Within PET-OMAD-S (machine-learned potential), 2H-SiGe (ε_[11-20] = -4.5%, uniaxial) is found to have a lowest zone-center optical phonon frequency (negative if imaginary) of 66.49 cm^-1.
rhombohedral Sn5Ge4C [R3m, No. 160] was studied in DFT-PBE (remark: doubtful), where its density of states within about 0.2 eV of the Fermi energy equals 0.141 states/eV per atom.
Within PBE+D3(BJ), trigonal SnMoS2Se2 [P3m1, No. 156] is found to have a V/N of 20.8 Å³/atom.
Within WC, hexagonal Zr3Cu4Ge2 [P-62m, No. 189] is found to have a theoretical bandgap of 0.00 eV.
Within PW91, Fe3Si [Pm-3n] is found to have a theoretical bandgap of 0.00 eV. Experiment gives Fe3Si (Fm-3m) a band gap of 0 eV (metallic, no gap).
rhombohedral PbZnSeTe [R3m, No. 160] (in the unit cell of CdZnSeTe) was studied in DFT-PBE, where its mean NN distance equals 2.537 Å and its Pb-site bond length averaged over the 4 nearest neighbours equals 2.850 Å.
Within PET-OMat-S+D3(BJ) (machine-learned potential), rhombohedral bismuth telluride [R-3m, No. 166] is found to have a V/N of 33.8 Å³/atom. Experiment gives Bi2Te3 (R-3m) a volume of 33.95 Å³/atom (diffraction).
Within DFT-PBE, CoZnTe2 [R-3m] is found to have a density of states within about 0.2 eV of the Fermi energy of 0.652 states/eV per atom, an average band velocity magnitude at E_F of 4.296 10⁵ m/s, a shear modulus (VRH average) of 20.55 GPa, a VRH-averaged elastic modulus E of 55.05 GPa, a C11 of 99.89 GPa and a C12 of 50.85 GPa.